| compound | symmetry | method | result | observed |
|---|---|---|---|---|
| CuLi₃ | P6₃/mmc, #194 | r2SCAN | enthalpy of formation 0.1 eV/atom | - |
| Hf4GaAlC2 | P-6m2 | r2SCAN | volume 16 Å³/atom | - |
| ZnKAsO₄ | Cc, #9 | DD-r²SCANH with spin-orbit coupling | computed band gap E_g 7.3 eV | - |
| AlSiCN | P3m1 | r2SCAN | volume 10 Å³/atom | - |
| β-erbium pyrosilicate | - | r2SCAN | volume 13 Å³/atom | Er2Si2O7 (P21/c): volume = 12.69 Å³/atom (diffraction) |
| Ag₃I₅ | C2, #5 | r²SCAN+rVV10 | ρ 5.63 g/cm^3; E_hull (compound itself excluded from the hull) 24 meV per atom; cohesion energy 2.27 eV/atom | - |
| ZnCu₃Sr₄ | R3m, #160 | r2SCAN | enthalpy of formation -0.1 eV/atom | - |
| LiKO | Cmce, #64 | HSE06 | computed band gap E_g 3.1 eV | - |